{"formula": "scandium(III) sulfide (Sc2S3)", "sg": "C2/m", "xc": "HSE06 hybrid DFT", "cell volume per atom [Å^3/atom]": 21.2}
{"formula": "silver tetraiodomercurate (Ag2HgI4)", "sg": "I-42m", "xc": "TASK", "theoretical Eg^dir − Eg (TASK) [eV]": 0.00}
{"formula": "Ba3MgTe2F4", "sg": "I-4m2", "xc": "HSE06 hybrid DFT", "theoretical smallest direct gap [eV]": 3.24}
{"formula": "KBSe2", "sg": "C2/c", "xc": "r2SCAN+rVV10", "cell volume per atom [Å^3/atom]": 24.6}
{"formula": "MoReB2", "sg": "I41md", "xc": "r2SCAN meta-GGA", "magnetic moment [μ_B/atom]": 0.00}
{"formula": "K2GaNbO5", "sg": "P63/mmc", "xc": "r2SCAN meta-GGA", "theoretical energy band gap [eV]": 3.04}
{"formula": "SrMg2Hg", "sg": "Cmcm", "xc": "r2SCAN meta-GGA", "density [g/cm3]": 5.01, "energy above the convex hull of competing phases [meV/atom]": 7, "atomization energy per atom [eV atom⁻¹]": 1.74, "density of states at the Fermi energy [per eV per atom]": 0.54}
{"formula": "La2PI2", "sg": "P-3m1", "xc": "r2SCAN, from the Fermi surface", "directionally averaged Drude plasma energy [eV]": 2.70}
{"formula": "NdNi2As2", "sg": "I4/mmm", "xc": "a learned potential, at 300 K with vibrations, on a structure that the potential relaxed and DFT didn't", "mean atomic volume at T = 300 K from a machine-learned force field with lattice vibrations [Å^3/atom]": 16.46, "lab value": "NdNi2As2 (P4/nmm): volume = 16.15 Å³/atom (diffraction)"}
{"formula": "KTiPSe5", "sg": "C2/m", "xc": "r2SCAN+rVV10", "density [g/cm3]": 3.87, "energy above the convex hull of competing phases [meV/atom]": -8, "atomization energy per atom [eV atom⁻¹]": 3.75}
{"formula": "MnP-type vanadium monosulfide", "xc": "DFT (PBEsol)", "cell volume per atom [Å^3/atom]": 13.0, "lab value": "volume = 14.11 Å³/atom (diffraction)"}
{"formula": "tantalum diantimonide (TaSb2)", "sg": "C2/m", "xc": "r2SCAN meta-GGA", "width of the hyperbolic energy window [eV]": 0.00, "CIE 1976 a,b chroma": 2, "CIELAB lightness": 75, "CIELAB a*": 1, "b* color value (+ yellow, − blue)": -1, "α_sol (flat surface) [%]": 52}